DFT results

Calculations on SnHgK2Se4 (I-42m) with DFT-LDA (remark: doubtful: it includes the strain energy of another functional's geometry) yield a formation energy per atom of -0.71 eV atom⁻¹. With PET-OMAD-S (machine-learned potential), we obtain for MoNbS4 (Cm) (remark: doubtful: it includes the strain energy of another functional's geometry) a formation energy per atom of -1.06 eV atom⁻¹. Calculations on CsRb2TaS2Se2 (Fmm2) with MACE-MPA-0 (machine-learned potential) yield a formation energy per atom of -1.22 eV atom⁻¹. With r²SCAN+D3(BJ)+SOC, we obtain for BiTi3 (I4/mcm) (remark: doubtful: it includes the strain energy of another functional's geometry) a formation energy per atom of -0.13 eV atom⁻¹. Calculations on SbVO4 (P2_1/c) with WC (remark: not the ground state; doubtful: it includes the strain energy of another functional's geometry) yield a formation energy per atom of -1.78 eV atom⁻¹. With DFT (r2SCAN), we obtain for Al5Co2Ru3 (P2/m) a formation energy per atom of -0.66 eV atom⁻¹. With PET-MAD-S 1.6 (machine-learned potential), we obtain for Sr2P (R-3m) a formation energy per atom of -1.05 eV atom⁻¹. With hybrid DFT (HSE06), we obtain for Sc5Pt4Zn (P4/mmm) (remark: doubtful: it includes the strain energy of another functional's geometry) a formation energy per atom of -1.20 eV atom⁻¹. Calculations on W2Cr3Sc (Cm) with DFT (r2SCAN) yield a formation energy per atom of 0.39 eV atom⁻¹. With MS-B86bl, we obtain for Al2MgB6 (P6/mmm) (remark: doubtful: it includes the strain energy of another functional's geometry) a formation energy per atom of -0.12 eV atom⁻¹. Calculations on Al4Pt9Pd3 (Amm2) with PET-OMat-S (machine-learned potential) yield a formation energy per atom of -0.69 eV atom⁻¹. Calculations on ordered CdS0.4Se0.4Te0.2 (Cm) with DFT (r2SCAN) yield a formation energy per atom of -0.73 eV atom⁻¹. With hybrid DFT (HSE06), we obtain for CsClF6 (R-3) a formation energy per atom of -1.09 eV atom⁻¹. With hybrid DFT (HSE06), we obtain for MoCo3 (Pmmn) (remark: doubtful: it includes the strain energy of another functional's geometry) a formation energy per atom of 0.27 eV atom⁻¹. Experimentally, MoCo3 (P63/mmc) has a formation enthalpy of -21.2 kJ/mol (298 K, solid-electrolyte emf data). With r²SCAN+SOC, we obtain for ZrGe3 (Cmcm) (remark: doubtful: it includes the strain energy of another functional's geometry) a formation energy per atom of -0.37 eV atom⁻¹. With rVV10, we obtain for a nanosheet of InSb3STe5 (Cm) (layer count 1) a formation energy per atom of -0.10 eV atom⁻¹. Calculations on Ru3V (P6_3/mmc) with PET-MAD-S 1.6 (machine-learned potential) yield a formation energy per atom of -0.15 eV atom⁻¹. Calculations on ordered Cs0.5Na0.5Mg0.75Cd0.25Sb (Cm) with DFT (r2SCAN) yield a formation energy per atom of -0.60 eV atom⁻¹. With PET-OMat-S (machine-learned potential), we obtain for Ba2ZnBi2 (Ibam) a formation energy per atom of -0.73 eV atom⁻¹. Calculations on Mo3Cr6V3Ge4 (P1) with MACE-MPA-0 (machine-learned potential) yield a formation energy per atom of -0.19 eV atom⁻¹. With PET-MAD-S 1.6 (machine-learned potential), we obtain for Mg3S2Se (Cm) a formation energy per atom of -1.60 eV atom⁻¹. Calculations on Ti2CoAl3 (P63/mmc) with SOGGA (remark: doubtful: it includes the strain energy of another functional's geometry) yield a formation energy per atom of -0.43 eV atom⁻¹. Calculations on ordered In0.875Al0.125P0.125Sb0.875 (Pm) with DFT (r2SCAN) (remark: doubtful: it includes the strain energy of another functional's geometry) yield a formation energy per atom of 0.01 eV atom⁻¹. Calculations on Rb4SbAsSn2H2 (Pm) with DFT (PBEsol) yield a formation energy per atom of -0.32 eV atom⁻¹.